Task: estimate the rVV10 result for Si3GeTe4I4 (P1) (remark: doubtful: it relaxed to a cell whose proportions differ from the given one's by over 8%).
Answer: cell volume per atom 35.9 Å3/atom

Q: What does vdW-DF3-opt2 give for Cd₂Sn₃O₈ (C2/m, #12)?
A: The cell volume per atom is 13.8 Å3/atom.

Q: What does r2SCAN+SOC give for Zr₄CN₃ (P2/m, #10)?
A: The cell volume per atom is 12.3 Å3/atom.

Task: estimate the PET-OMat-S (machine-learned potential) result for ScGe (Cmcm).
Answer: cell volume per atom 19.4 Å3/atom

Task: estimate the PBEsol result for AuRhS₂ (R3̄m, #166).
Answer: cell volume per atom 18.5 Å3/atom

Q: What does LDA give for Zr₂PtIrSi₂ (Pmn2₁, #31)?
A: The cell volume per atom is 15.6 Å3/atom.

Task: estimate the r2SCAN result for Ga₂NSb (Pmc2₁, #26) (P = 8 GPa).
Answer: cell volume per atom 17.4 Å3/atom

Task: estimate the PET-OMat-S (machine-learned potential) result for HfZr2Cu (P4/mmm) (-0.8% biaxial strain in the (001) plane).
Answer: cell volume per atom 19.9 Å3/atom

Q: What does r2SCAN+D3(BJ)-ATM give for La2Y3Ta2O12 (C2/m)?
A: The cell volume per atom is 14.1 Å3/atom.

Task: estimate the HSE06 result for In3Al2P2Sb3 (R3m).
Answer: cell volume per atom 28.8 Å3/atom

Task: estimate the PBEsol result for Y₂AlGaN₄ (C2/m, #12).
Answer: cell volume per atom 11.5 Å3/atom

Task: estimate the r2SCAN result for Cd₃Mg₂STe₄ (R3m, #160).
Answer: cell volume per atom 32.4 Å3/atom

Task: estimate the r2SCAN result for Nb4WMo (P-3m1).
Answer: cell volume per atom 17.1 Å3/atom

Task: estimate the optB88-vdW result for Ta₂WNbC₄ (Cmmm, #65).
Answer: cell volume per atom 11.1 Å3/atom

Task: estimate the LDA result for half-Heusler LiAlGe.
Answer: cell volume per atom 17.1 Å3/atom
In the lab, LiAlGe (F-43m) shows a volume of 17.81 Å³/atom (293 K, diffraction).

Q: What does r2SCAN give for HfTiRuPtSb₂ (Cc, #9) (uniaxially strained by +0.8% along [010])?
A: The cell volume per atom is 20.2 Å3/atom.

Q: What does PET-OMAD-S (machine-learned potential) give for WMoAl₂ (Pmmm, #47)?
A: The cell volume per atom is 15.1 Å3/atom.

Task: estimate the PET-MAD-S 1.6 (machine-learned potential) result for MgHf2C (R3m).
Answer: cell volume per atom 18.0 Å3/atom

Q: What does r2SCAN give for Ba2MgInZn2Ga4 (C222)?
A: The cell volume per atom is 23.7 Å3/atom.

Q: What does LDA give for Ga₂B₂P₃Sb (R3m, #160)?
A: The cell volume per atom is 17.0 Å3/atom.

Q: What does HSE06 give for MgPd₂Ga (P4/mmm, #123) (remark: doubtful: it relaxed to a cell whose proportions differ from the given one's by over 8%)?
A: The cell volume per atom is 15.0 Å3/atom.

Task: estimate the CHGNet 0.3.0+D3(BJ) (machine-learned potential) result for InAl₃Se₄ (P6₃mc, #186).
Answer: cell volume per atom 24.1 Å3/atom

Q: What does r2SCAN give for TiRu2RhAl2 (P4mm)?
A: The cell volume per atom is 13.7 Å3/atom.

Task: estimate the LDA result for MgC2 (P42/mnm).
Answer: cell volume per atom 12.2 Å3/atom